Within HSE12, Fe6InSb (P4/mmm, #123) (+2.4% biaxial strain in the (001) plane) (remark: doubtful) is found to have an atomic volume of 15.0 Å^3/atom.

Within r2SCAN meta-GGA, TiNb3CN3 (P3m1, #156) (-0.8% biaxial strain in the (0001) plane) is found to have an atomic volume of 10.7 Å^3/atom.

Within r2SCAN meta-GGA, Mn3Fe2Co2 (R3m, #160) is found to have an atomic volume of 10.1 Å^3/atom.

Cd3CaO4 (Cmmm, #65) (+1% biaxial strain in the (001) plane) was studied in PET-MAD-S 1.6 (machine-learned potential), where its atomic volume equals 13.3 Å^3/atom.

LuZrNO2 (I212121, #24) (at 8 GPa) was studied in DFT (PBEsol), where its atomic volume equals 12.3 Å^3/atom.

Within HSE06 hybrid DFT, Zr2Te (Cmcm, #63) (+1.5% biaxial strain in the (010) plane) is found to have an atomic volume of 22.5 Å^3/atom.

Within HSEsol, Heusler Co2FeIn (Fm-3m, #225) is found to have an atomic volume of 13.6 Å^3/atom. In experiments on Co2FeIn (Fm-3m), the volume is 11.67 Å³/atom (diffraction).

HfPdAuAl (F-43m, #216) was studied in SCAN, where its atomic volume equals 16.7 Å^3/atom.

Al3P2As (C2/c, #15) was studied in PET-MAD-S 1.6 (machine-learned potential), where its atomic volume equals 16.9 Å^3/atom.

Within HSE12s+SOC, Rh5Al3 (Cmmm, #65) is found to have an atomic volume of 13.3 Å^3/atom.

Within r2SCAN meta-GGA, La3AgN3 (P4/mmm) is found to have an atomic volume of 18.6 Å^3/atom.

Within r2SCAN meta-GGA, ordered PbZn0.5Hg0.5Te2 (P2/m, #10) (at 1.5 GPa) is found to have an atomic volume of 29.3 Å^3/atom.

Within HSE06 hybrid DFT, AuCuO (P21/m, #11) is found to have an atomic volume of 15.4 Å^3/atom.

Ba4PbO5 (I4/m, #87) was studied in r2SCAN meta-GGA, where its atomic volume equals 20.5 Å^3/atom.

Within PET-OMat-S (machine-learned potential), PdCoNiAuIn6 (Pm, #6) (-3% biaxial strain in the (001) plane) is found to have an atomic volume of 19.5 Å^3/atom.

Within MACE-MPA-0 (machine-learned potential), Ta6PtAl2 (P-62m) is found to have an atomic volume of 17.4 Å^3/atom.

NbAu (P4/mmm) (+1% biaxial strain in the (001) plane) was studied in optB88-vdW, where its atomic volume equals 17.8 Å^3/atom.

CrCu2 (I4/mmm, #139) was studied in HSE06 hybrid DFT (remark: not the ground state; doubtful), where its atomic volume equals 11.6 Å^3/atom.

Within r2SCAN+rVV10, TiZrTaSe6 (P3m1, #156) (+3% biaxial strain in the (0001) plane) is found to have an atomic volume of 24.2 Å^3/atom.

Within DFT (PBEsol), Cd2SnS3 (Immm, #71) is found to have an atomic volume of 21.0 Å^3/atom.

TaAl8 (I4/mmm, #139) was studied in r2SCAN meta-GGA, where its atomic volume equals 16.0 Å^3/atom.

ZrPt2Si3 (I4/mmm, #139) was studied in MACE-MPA-0 (machine-learned potential), where its atomic volume equals 16.6 Å^3/atom.

Within DFT (PBEsol), Hf4B2GeZn (P-6m2, #187) is found to have an atomic volume of 16.7 Å^3/atom.

PtNi3Si2 (P-6m2, #187) (at 3 GPa) was studied in WC, where its atomic volume equals 11.8 Å^3/atom.

LaZnHfAs3 (P21/m) (+1.2% uniaxial strain along [001]) was studied in r2SCAN meta-GGA, where its atomic volume equals 23.1 Å^3/atom.

Within rev-vdW-DF2, Se (R-3, #148) (at 1.5 GPa) is found to have an atomic volume of 24.2 Å^3/atom. In experiments on Se (R-3) at ambient pressure, the volume is 27.51 Å³/atom (diffraction).

Cr3In (Pm-3n, #223) was studied in WC, where its atomic volume equals 13.3 Å^3/atom.

Within r2SCAN+rVV10, KTaN2 (Fd-3m) is found to have an atomic volume of 21.6 Å^3/atom.

CaAuAl (Pnma, #62) was studied in r2SCAN meta-GGA, where its atomic volume equals 21.3 Å^3/atom.

Cd5MgSe4Te2 (P3m1, #156) (-0.8% uniaxial strain along [11-20]) was studied in PET-OMAD-S (machine-learned potential), where its atomic volume equals 29.7 Å^3/atom.

NbWPt6 (P4/mmm, #123) was studied in DFT (PBEsol), where its atomic volume equals 15.3 Å^3/atom.

Within r2SCAN+D3(BJ), C8H20AuF6N4P (C2/m, #12) (at 1 GPa) is found to have an atomic volume of 8.5 Å^3/atom. Experimentally, C8H20AuF6N4P (C2/m) at ambient pressure has a volume of 9.40 Å³/atom (90 K, diffraction).